Simulation summary

Formula & Space group & Case & Functional & Remark & Result & expt. \\
\hline
zinc blende Si$_{0.5}$Ge$_{0.5}$ & - & - & DFT (PBEsol) & - & shear modulus (Hill average) 57.17 GPa; Young's modulus (Hill average) 138.8 GPa; elastic constant C11 137.8 GPa; elastic constant C12 52.40 GPa; elastic constant C44 69.50 GPa & - \\
ordered W$_{0.25}$Mo$_{0.75}$O$_3$ & - & nanosheet, +2% equibiaxial in-plane strain & DFT (r2SCAN) & - & hole mass (harmonic mean over directions) 1.280 m_e; energy relative to the unstrained cell 5.247 meV/atom; mean in-plane stress, positive in tension 3.133 N/m & - \\
rhombohedral GeGa$_2$Te$_4$ & R-3m & uniaxial strain ε = +1.5% along [0001] & rev-vdW-DF2 & - & volume 27.3 Å³/atom & - \\
orthorhombic dicobalt silicide & - & - & DFT (PBEsol) & - & volume 10.2 Å³/atom & volume 10.89 Å³/atom (diffraction) \\
zinc(II) oxide (ZnO) & - & - & DFT (r2SCAN) & - & volume 11.9 Å³/atom & volume 11.90 Å³/atom (298 K, diffraction) \\
orthorhombic Ag$_3$Cu$_3$Bi$_2$ & Pmm2 & at the lattice parameters of Ag$_3$Cu$_3$Sn$_2$ & DFT (PBEsol) & - & density of states within about 0.2 eV of the Fermi level 0.274 states/eV per atom & - \\
orthorhombic InBPSb & Pmm2 & - & PET-OMAD-S (machine-learned potential) & without LO-TO splitting & highest zone-center phonon 767 cm-1 & - \\
orthorhombic In$_3$GaAs$_3$Bi & Amm2 & - & PET-OMat-S (machine-learned potential) & - & shear modulus (Hill average) 19.03 GPa; Young's modulus (Hill average) 49.66 GPa; Poisson's ratio (Hill average) 0.305; longitudinal speed of sound in a polycrystal 3.438 km/s; transverse speed of sound in a polycrystal 1.822 km/s; elastic Debye temperature 193.6 K & - \\